Crystal, Symmetry, Case, lab value, Method, Calculated smallest direct gap [eV]
InGaZnO4, "R3m, no. 160", -, "InGaZnO4 (R-3m): band gap 3.27 eV (powder, optical gap)", DFT-r2SCAN, 1.766
CsKSnCl6, "F-43m, no. 216", "-2.4% uniaxial strain along [001], other dimensions held", -, HSE06@PBE, 3.790
1T-SnSSe, -, -, -, GW (G₀W₀@LDA), 1.688
Ca2OF2, "Cmmm, no. 65", at 1.5 GPa, -, DFT (LDA), 3.219
SnMoO5, "P2_1/m, no. 11", +0.8% biaxial strain in the (001) plane, -, DFT (LDA), 2.508
SnGeSi2O8, P1, +0.5% biaxial strain in the (001) plane, -, HSE06@PBE, 4.901
alpha-ZrNCl, -, -, "ZrNCl (R-3m): smallest direct gap 3.4 eV (at an unstated temperature, by optical absorption)", HSE06@PBE, 3.140
ordered Ta1.5Nb0.5O5, "Amm2, no. 38", at 1.5 GPa, -, rev-vdW-DF2, 2.928